DFT results

Crystal, Symmetry, Case, observed, Theory, Computed minimum vertical band gap [eV]
SiC, Cm, -, "SiC (cubic, F-43m): smallest direct gap 6.0 eV (300 K)", optB86b-vdW, 2.498
SiO2 (silicon(IV) oxide), C2, -, "SiO2 (P42/mnm): optical gap 8.75 eV (single crystal, 290 K, optical absorption threshold)", HSE06@PBE, 7.559
Ga3AlN4, P3m1, at 5 GPa, "Ga3AlN4 (alloy, P63mc): band gap 3.95 eV (film, 106 nm, 300 K, spectroscopic ellipsometry)", GW (G0W0 from PBE), 3.820
Ca1 Li1 Nb1 O6 Pb1, F-43m, -, -, r2SCAN+rVV10, 2.572
TiSiO4 (titanium orthosilicate), Cmmm, -, -, mBJ, 2.262
ordered Sn0.25Si0.75O2, Fmm2, pressurized to 4 GPa, -, r2SCAN0, 6.373
2H-stannic sulfide, P-3m1, -, "smallest direct gap 2.88 eV (CdI2 type (C6), direct transition, optical absorption)", PBE0, 3.412
β-trisilicon tetranitride, P6_3/m, "under biaxial strain of +1.6% in the (11-20) plane, other dimensions fixed", unstrained Si3N4 (Fd-3m): band gap 5.05 eV, GGA-PBEsol, 4.192